Simulation summary

DFT (PBEsol) gives Co2P (cobalt phosphide) [Fm-3m] (in the Ir2P lattice) (remark: doubtful) a density of states within about 0.2 eV of the Fermi level of 0.816 states/eV per atom.
r2SCAN meta-GGA predicts that Al1 As1 In2 Sb2 [I-4m2] has a lattice constant a of 4.439 Å, a lattice constant c of 18.87 Å, a density of 5.138 g/cm³ and a mean distance to the nearest neighbour of 2.677 Å.
DFT (PBE) gives Al2PSb [P3m1] (at 1 GPa) a calculated smallest direct gap of 0.253 eV.
r2SCAN meta-GGA predicts that Pt2Cu3 intermetallic [P-3m1] has an energy of formation of 0.09 eV per atom.
GFN1-xTB (tight binding) gives As1 B2 N1 [P-4m2] (under biaxial strain of -2% in the (001) plane) a calculated smallest direct gap of 2.435 eV.
DFT (PBEsol) gives half-Heusler LiAlSi (remark: without LO-TO splitting) a top optical phonon of 372 cm⁻¹.
DFT (PBE) gives AlB2-type TiB2 [P6/mmm] a density of states within about 0.2 eV of the Fermi level of 0.126 states/eV per atom.
DFT (PBEsol) gives SrMoS4 (strontium molybdenum sulfide) [I41/a] a bulk modulus of 38 GPa.
DFT (PBEsol) predicts that HgZn2Te3 (mercury zinc telluride) [I-4m2] has a mean electron mass of 0.04 electron masses.
PBEsol on HSE06 bands + SOC predicts that zinc-blende BeS [F-43m] (+1.5% uniaxial strain along [111]) has an electron mobility at 300 K (mean over directions) of 531.0 cm²/(V s), an electron mobility at 300 K (along the stress) of 539.8 cm²/(V s), an electron mobility at 300 K (across the stress, on average) of 526.6 cm²/(V s), a hole mobility at 300 K (mean over directions) of 173.1 cm²/(V s), a hole mobility at 300 K (along the stress) of 80.48 cm²/(V s) and a hole mobility at 300 K (across the stress, on average) of 219.5 cm²/(V s).
DFT-LDA gives CaMg2Sb2 (calcium magnesium antimonide) [P-3m1] (under biaxial strain of -0.5% in the (0001) plane) a mean electron mass of 0.27 electron masses.
DFT (PBE) gives Ga [Cmce] (-1% uniaxial strain along [100]) a volume of 20.6 Å³ per atom. Experimentally, unstrained Ga (Cmce) has a volume of 19.47 Å³/atom (diffraction).
DFT (PBEsol) predicts that Ta2Mo3 intermetallic [R-3m] has a lattice constant a of 4.488 Å, a lattice constant c of 13.89 Å, a density of 13.35 g/cm³ and a mean distance to the nearest neighbour of 2.724 Å.
r2SCAN meta-GGA gives LaPd2As2 (lanthanum palladium arsenide) [I4/mmm] a volume of 19.6 Å³ per atom.
PBE+D4 gives InN (indium nitride) (-1% strain applied along the [0001] axis) an energy relative to the unstrained cell of 0.872 meV/atom and a uniaxial stress, positive in tension of -1.623 GPa.
r2SCAN meta-GGA predicts that MgO [Fm-3m] has a bulk modulus of 171 GPa. In experiments on MgO (Fm-3m), the bulk modulus is 164 GPa.
DFT (PBEsol) predicts that CdPd intermetallic [P-6m2] has a volume of 16.7 Å³ per atom. In experiments on CdPd (P4/mmm), the volume is 16.64 Å³/atom (diffraction).
DFT (PBEsol) gives rock-salt LaTe [Fm-3m] (at p = 4.5 GPa) a volume of 30.6 Å³ per atom. Experiment gives LaTe (Fm-3m) at ambient pressure a volume of 33.22 Å³/atom (diffraction).
GW (G₀W₀@PBE) gives GaN (gallium nitride) (under biaxial strain of +1.6% in the (11-20) plane) a calculated band gap of 2.80 eV. When unstrained GaN (2H, P63mc) is measured, the band gap is 3.39 eV (300 K).
DFT (PBEsol) predicts that ZrPtGe (zirconium platinum germanide) [F-43m] (at p = 3 GPa) (remark: without LO-TO splitting) has a top optical phonon of 220 cm⁻¹.
DFT (PBEsol) gives zinc-blende ZnO (under biaxial strain of +1.5% in the (001) plane) (remark: doubtful) a lattice thermal conductivity along the c axis at 300 K of 52.63 W/(m K). In the lab, unstrained ZnO (P63mc) shows a thermal conductivity of 54 W/(m K) (single crystal, along c, 300 K).
GW (G₀W₀@PBE) predicts that wurtzite AlN [P63mc] (-1.5% biaxial strain in the (0001) plane) has a calculated smallest direct gap of 5.996 eV. Experimentally, unstrained AlN (P63mc) has a band gap of 6.1 eV (direct).
DFT (PBEsol) predicts that MgGeO3 ilmenite (at p = 8 GPa) has a mean electron mass of 0.35 electron masses.
r2SCAN+SOC gives Ni3Sn-type Ti3In (remark: doubtful: it includes the strain energy of another functional's geometry) an energy of formation of -0.19 eV per atom.